Computed values

Compound & Space group & experiment & Method & Result \\
\hline
TlAgMg2F6 & Fm-3m & - & HSE06 hybrid DFT & computed minimum direct band gap 5.13 eV \\
InMo4S8 & F-43m & - & r2SCAN meta-GGA & highest magnetic moment on any atom 0.18 μB; volume magnetization μ_0M 0.05 T; ferromagnetic stabilization energy relative to the lowest competing magnetic order 1 meV per magnetic atom \\
PbLaO2F & Pnma & - & r2SCAN+rVV10 & enthalpy of formation -2.9 eV/atom \\
Tl4Pb3Te2Se3 & R-3m & - & r2SCAN+rVV10 & enthalpy of formation -0.5 eV/atom \\
NaClO4 & I4_1/a & NaClO4 (Cmcm): volume = 13.58 Å³/atom (diffraction) & HSE06 hybrid DFT & average volume per atom 13 Å³/atom \\
Ca3Co7Ni2B6 & Cmmm & - & r2SCAN meta-GGA & ρ_calc 6.17 g/cc; energy above the lowest-energy combination of other phases 40 meV/atom; atomisation energy per atom 5.01 eV/atom; DOS(E_F) 0.42 per eV per atom \\
shandite-type Rh3Pb2S2 & - & - & r2SCAN meta-GGA & net magnetization 0.0 μB/atom \\
CsTl3Cl4 & P4/mmm & - & r2SCAN+rVV10 & net magnetization 0.0 μB/atom \\
Sc2NiIr5B2 & P4/mbm & - & r2SCAN meta-GGA & enthalpy of formation -0.6 eV/atom \\
MnCr5S8 & I-4m2 & - & r2SCAN meta-GGA & average volume per atom 18 Å³/atom \\
KBe2(BO3)F2 & P321 & KBe2(BO3)F2 (R32): optical gap = 8.43 eV (UV absorption edge) & r2SCAN meta-GGA & computed minimum direct band gap 6.68 eV \\
KMnH3 & Pm-3m & - & r2SCAN meta-GGA & average volume per atom 12 Å³/atom \\